compound & symmetry & case & functional & remark & result & lab value \\
\hline
mercuric sulfide (HgS) & P6$_3$mc & under biaxial strain of +2.25% in the (0001) plane & r²SCAN & - & V/N 27 A^3/atom & unstrained HgS (F-43m): volume = 25.05 Å³/atom (diffraction) \\
HfZrO4 & P21 & +1.6% biaxial strain in the (100) plane, other dimensions held & PBE & - & mean nearest-neighbour distance 2.098 Å; d$_{min}$(Hf–first shell) 2.056 Å; longest Hf–neighbour distance in the first coordination sphere 2.341 Å & - \\
NaLiTa$_2$O$_6$ & Amm2 & - & WC & - & calculated min. direct gap 2.824 eV & - \\
Au$_3$Zn & Pm$\bar{3}$m & - & r²SCAN & - & V/N 17 A^3/atom & Au3Zn (Cmce): volume = 16.26 Å³/atom (diffraction) \\
MgGeNBi & P3m1 & - & PBE & - & ΔE$_f$ 0.0 eV/atom & - \\
RuVO$_4$ & Cmmm & under biaxial strain of -1.5% in the (001) plane & PET-OMAD-S (machine-learned potential) & - & strain-induced change in total energy 7.151 meV per atom; mean in-plane stress (negative in compression) -7.688 GPa & - \\
CaTi$_2$SnO$_6$ & Fm$\bar{3}$m & - & MACE-MPA-0 (machine-learned potential) & - & G$_{VRH}$ 95.16 GPa; Young's modulus (Voigt–Reuss–Hill average) 244.2 GPa; elastic constant C$_{11}$ 324.7 GPa; elastic constant C$_{12}$ 119.4 GPa; elastic constant C$_{44}$ 90.49 GPa & - \\
yttrium niobate (YNbO$_4$) & I$\bar{4}$m2 & - & PBEsol & - & hole effective mass (harmonic mean over directions) 2.774 m_0 & - \\
Al$_2$B$_4$N$_3$P$_3$ & P3m1 & - & PBE+rVV10L & doubtful: the average over energy may be far from the value at the Fermi level itself, and can even change the other way & density of electronic states g(E) within roughly 0.4 eV on either side of the Fermi level 0.284 states/eV per atom & - \\
Sc$_2$PCl & Fmmm & at 3 GPa & r²SCAN & - & density of electronic states g(E) within roughly 0.2 eV on either side of the Fermi level 0.635 states/eV per atom & - \\
CuC$_2$N$_2$S$_2$ & - & nanosheet & AM05 & - & workfunction 5.7 eV & - \\
Mo6GaP & Pm-3 & - & PET-OMAD-S (machine-learned potential) & - & bulk elastic modulus 247 GPa & - \\